r²SCAN gives double perovskite Cs2NaFeCl6 (Fm-3m) (remark: without LO-TO splitting) a highest zone-center phonon of 287 cm⁻¹. When it is measured, the highest zone-centre phonon is 299.7 cm⁻¹ (single crystal, 110 K, polarised Raman scattering).
r2SCANh gives Sr(NO3)2 (Pa-3) a volume of 13.0 Å³ per atom. Experiment gives it a volume of 13.23 Å³/atom (diffraction).